Simulation summary

compound & symmetry & case & theory & volume [Å^3/atom] & experiment \\
\hline
Hf3PtSe8 & No. 164 & - & rVV10 & 25 & - \\
In5GaS8 & I-4 & +1% uniaxial strain along [110] & PBEsol & 23 & - \\
TaVSe5 & P-1 & - & PBEsol & 21 & - \\
CN2OS2 & No. 19 & P = 1 GPa & rVV10 & 16 & - \\
Ga2AlPAs2 & No. 156 & biaxial ε∥ = +1.5%, (0001) plane & GFN1-xTB (tight binding) & 23 & - \\
CrB-type YSi & - & - & CHGNet 0.3.0 (machine-learned potential) & 22 & - \\
D022 VAl3 & - & [100] axis strained uniaxially by -0.8% & HSE06 & 14 & - \\
pseudobrookite-type Ga2TiO5 & - & - & r²SCAN & 11 & - \\
KSrCO3F & No. 187 & biaxial ε∥ = -3%, (0001) plane & PBEsol & 15 & unstrained KSrCO3F (P-6m2): volume = 16.07 Å³/atom (293 K, diffraction) \\
Mn2CuMoO6 & R3 & - & MACE-MPA-0 (machine-learned potential) & 12 & - \\
CaRuO4 & No. 88 & biaxial ε∥ = +1%, (001) plane & PBEsol & 13 & - \\
LuGeNO2 & No. 74 & - & r²SCAN & 11 & - \\
K3NaAg2Te3 & Amm2 & - & HSE06 & 30 & - \\
Nb3CuAu2Zn6 & No. 65 & [010] axis strained uniaxially by -3.6% & vdW-DF2 & 17 & - \\
In3AlPNSb2 & No. 6 & - & r²SCAN & 25 & - \\
CaHfPt2 & No. 123 & - & WC & 20 & - \\